We ran DFT-PBE on Si2GeSn (space group P3m1, trigonal) and found that its lattice constant a is 4.121 Å and its lattice constant c is 13.55 Å.
In the lab, ZrSe2 (P-3m1) shows an ionisation energy of 6.12 eV (single crystal, (001) face, photoemission). When a nanosheet of ZrSe2 (space group P6_3/mmc, hexagonal) (1 layer thick) is calculated with DFT-PBE, the ionization potential is 6.24 eV.
When a Ti atom occupying a Nb lattice site (TiNb) in NbMoS4 (space group P-6m2, hexagonal) (on 1 of 4 sublattice sites) is calculated with PBE+D3(BJ), the lattice constant a is 3.222 Å, the lattice constant c is 11.95 Å, the mean distance from the doped site to its 6 nearest neighbours is 2.423 Å and the change in volume per atom is -0.165 %.
We ran PBE+D3(BJ) on NbW3Se2S2Te4 (space group Pm, monoclinic) and found that its calculated band gap is 0.00 eV.
When CdSnO3 (space group C2/m, monoclinic) is calculated with PW91, the mean electron effective mass is 0.21 electron masses.
Experimentally, Sc (P63/mmc) has a work function of 3.5 eV. When fcc Sc(111) (thickness t = 5.4 Å) is calculated with DFT-PBE, the work function is 3.52 eV.
When Si5CGe4 (space group R3m, rhombohedral) is calculated with DFT-PBEsol, the formation energy is 0.26 eV per atom.
When the (010) surface of Zn2SSe (space group Cm) (5.8 Å film) is calculated with DFT-PBE, the electron affinity is 3.28 eV.
We ran DFT-PBE on the (100) surface of Co2NiSi6 (space group I4/mmm) (5.7 Å film) and found that its surface energy is 1.63 J/m².
When Co5Cu (space group P-62m) is calculated with MACE-MPA-0 (machine-learned potential), the bulk modulus is 179 GPa.
When a neutral native Zn interstitial (Zn_i) in 4H-ZnS (32-site supercell) is calculated with DFT-PBEsol, the largest shift of a host atom is 0.251 Å.
When TaVN2(11-20) (space group P-6m2, hexagonal) (thickness t = 5.7 Å) is calculated with DFT-PBE, the work function is 4.21 eV.